Computed values

r2SCAN+SOC gives tetragonal CaAlGa3 (space group I-4m2) a volume of 19.8 Å³ per atom. PBEsol predicts that Ta2WVC4 (space group Pmm2) has a volume of 10.5 Å³ per atom. TM gives cubic Ca3GaO (space group Pm-3m) ((001) in-plane biaxial strain of -0.8%) (remark: doubtful: the k-mesh, or the interpolation on it, may be too coarse) a volume of 21.5 Å³ per atom. PET-MAD-S 1.6 (machine-learned potential) gives orthorhombic Fr2Na2TeSe (space group Imma) a volume of 38.1 Å³ per atom. r2SCAN gives Zn3Cd (space group R-3m) a volume of 16.5 Å³ per atom. MACE-MPA-0 (machine-learned potential) predicts that rhombohedral Mn2FeMoO6 (space group R3) (remark: doubtful: it relaxed to a cell whose proportions differ from the given one's by over 8%) has a volume of 12.1 Å³ per atom. PBEsol predicts that tetragonal BiIn (space group P4/mmm) has a volume of 28.7 Å³ per atom. Experiment gives BiIn (P4/nmm) a volume of 29.88 Å³/atom (diffraction). SCAN predicts that trigonal SrGe2Te3 (space group P-3m1) has a volume of 29.9 Å³ per atom. PBEsol predicts that orthorhombic PbHg2ZnS4 (space group Pmm2) has a volume of 25.4 Å³ per atom. PBE0+SOC gives CsGeO6I (space group P312) a volume of 16.8 Å³ per atom. HSEsol predicts that Eu2Fe4AsP3 (space group Amm2) has a volume of 15.1 Å³ per atom. PET-OMat-S (machine-learned potential) gives monoclinic LiAg2NbSe2S2 (space group P2) a volume of 29.0 Å³ per atom.